First-principles data

* mackinawite (iron(II) sulfide): r2SCAN+rVV10 bulk elastic modulus 33 GPa [experiment: FeS (P-62c): bulk modulus = 73 GPa (300 K, compression data)]